Calculated properties

The (010) surface of CdBiO2Br (P21/m) (8.4 Å film) was studied in r²SCAN+D4, where its electron affinity equals 3.23 eV. Experiment gives bulk InSe (rhombohedral, R3m) a smallest direct gap of 1.35 eV. A nanosheet of gamma-InSe (R3m) (3 layers) was studied in PBE0@PBE, where its calculated smallest direct gap equals 1.937 eV. orthorhombic Ge5C(100) (Imm2) (7.6 Å film) was studied in PBE, where its mean distance to the nearest neighbour equals 2.137 Å, its distance between the film's outermost nuclei equals 6.482 Å and its shortest distance between two atoms equals 1.908 Å. GeSi3 (R3m) was studied in PET-OMAD-S (machine-learned potential), where its volume equals 20.6 Å³/atom. Bi substituting for Se (next to 1 Sn and 2 Ti) in TiSnSe4 (P2/m) (1 in 16) was studied in r²SCAN+D3(BJ), where its substitution energy equals 0.64 eV. tetragonal In2AlNSb2(100) (I-4m2) (6.2 Å film) was studied in r²SCAN (remark: doubtful: it includes the strain energy of another functional's geometry), where its surface energy equals 0.53 J/m2. Within PBE+D3(BJ), a nanosheet of trigonal HfSTe (P3m1) (4 layers) is found to have a mean distance to the nearest neighbour of 2.652 Å, a height between the outermost atoms of 21.96 Å and a mean spacing of the layers of 6.241 Å. Within PBE, a nanosheet of rhombohedral HfZr2Se6 (R-3) (3 layers) is found to have a hole mass (harmonic mean over directions) of 0.184 m_e. ScInGa2Al4P8 (Pm) was studied in r²SCAN, where its hole mass (harmonic mean over directions) equals 0.418 m_e and its energy of mixing from InGaAl2P4 and ScGaAl2P4 in the Pm structure equals -0.175 meV/atom. Within r²SCAN, L12-ordered Au3Ag(111) (7.0 Å film) is found to have a surface energy of 0.92 J/m2. monoclinic HfTiSi2(010) (P21/m) (5.5 Å film) was studied in PET-OMAD-S (machine-learned potential), where its surface energy equals 2.05 J/m2. Within PBEsol, the (001) surface of CoPtSi2 (P21) (9.4 Å film) is found to have a mean distance to the nearest neighbour of 2.336 Å, a distance between the film's outermost nuclei of 8.419 Å and a shortest distance between two atoms of 2.269 Å. Measurements on HfTiO4 (orthorhombic, Pbcn) find an optical gap of 3.42 eV (nanostructure, nanocrystalline sputtered film, allowed indirect transition, optical transmission). Within PBEsol0, orthorhombic HfTiO4 (Pmma) is found to have a calculated widest gap near the Fermi level of 4.302 eV and a calculated gap between filled and empty levels of 4.302 eV. As measured, bulk H2NiO2 (P-3m1) has a band gap of 3.5 eV (powder, UV-Vis diffuse reflectance edge). Within HSE06, a nanosheet of trigonal H2NiO2 (P-3m1) (3 layers) is found to have a calculated band gap of 3.11 eV. tetragonal VTaC2(110) (P4/mmm) (6.5 Å film) was studied in PBE, where its density of states within about 0.2 eV of the Fermi level equals 0.675 states/eV per atom. Within r²SCAN+rVV10, Pb_Zr (site 2 of 2) in monoclinic HfZr2TiN4 (P2/m) (1 in 8) (remark: doubtful: it includes the strain energy of another functional's geometry) is found to have a substitution energy of 7.61 eV. Within rVV10, V_O× (site 1 of 2) in tetragonal HfZrSi2O8 (I-4m2) (36-atom cell, from the pure elements) (remark: doubtful: it includes the strain energy of another functional's geometry) is found to have a formation energy of 5.57 eV. tetragonal CsO2(100) (11.2 Å film) was studied in r²SCAN, where its work function equals 3.86 eV. Na3Ba3BiP2 (P-6) was studied in r²SCAN, where its hole mass (harmonic mean over directions) equals 0.303 m_e, its shear modulus (Hill average) equals 20.01 GPa, its Young's modulus (Hill average) equals 49.55 GPa, its highest zone-centre vibration of the computed cell equals 184.8 cm⁻¹, its Poisson's ratio (Hill average) equals 0.238 and its longitudinal speed of sound in a polycrystal equals 3.631 km/s. The (11-20) surface of TiNb3C2N2 (P-6m2) (6.1 Å film) was studied in PBE, where its work function equals 3.97 eV. As measured, SnP3 (R-3m) has a volume of 20.65 Å³/atom (diffraction). rhombohedral SnP3 (R-3m) was studied in PBEsol, where its volume equals 20.2 Å³/atom. Within rev-vdW-DF2, a nanosheet of 1T-CoTe2 (3 layers) is found to have a mean distance to the nearest neighbour of 2.538 Å, a height between the outermost atoms of 13.90 Å and a mean spacing of the layers of 5.567 Å. Measurements on bulk SiO2 (amorphous, fused silica) find a band gap of 9.0 eV (298 K). α-cristobalite SiO2(100) (10.2 Å film) was studied in HSE06@PBE, where its calculated band gap equals 4.09 eV. A slab model of the (100) surface of CoAl6 (about 9 Å thick ({310} on the underlying cubic axes)) was studied in revPBE, where its work function equals 4.05 eV. Within r²SCAN+D3(BJ)-ATM, a nanosheet of 2H-SnS2 (P-3m1) (5 layers) is found to have a cleavage energy of 0.24 J/m2. Within PBE, hexagonal Be2Cr(10-10) (P63/mmc) (3.6 Å film) (remark: doubtful) is found to have a surface energy of 3.19 J/m2. Within LDA, V_Ge× in orthorhombic SiGe (Imm2) (under -1% of biaxial strain in the (001) plane ({100} on the underlying tetragonal axes), 32-atom cell, Si-rich) is found to have a formation energy of 3.36 eV. trigonal Mg2CdZn3O6(10-10) (P31m) (9.9 Å film) was studied in PBEsol, where its calculated smallest direct gap equals 1.574 eV. Within PBE, orthorhombic HfTiSi2O8 (Immm) is found to have a volume of 9.9 Å³/atom. Sb substituting for Te in a sheet of ScTeI (25% Sb) was studied in PBEsol, where its height between the outermost atoms equals 3.640 Å, its mean distance from the doped site to its 3 nearest neighbours equals 2.863 Å and its change in area per atom equals -3.827 %. Within LDA, Hf4C3N (Pm-3m) is found to have a bulk modulus of 279 GPa. Within vdW-DF-cx, a nanosheet of CdCl2-type CoCl2 (2 layers) is found to have a work function of 6.13 eV.